BaAg2GeS4 (I-42m) by r2SCAN => volume 24 Å³ per atom; vs measured: volume = 23.36 Å³/atom (diffraction)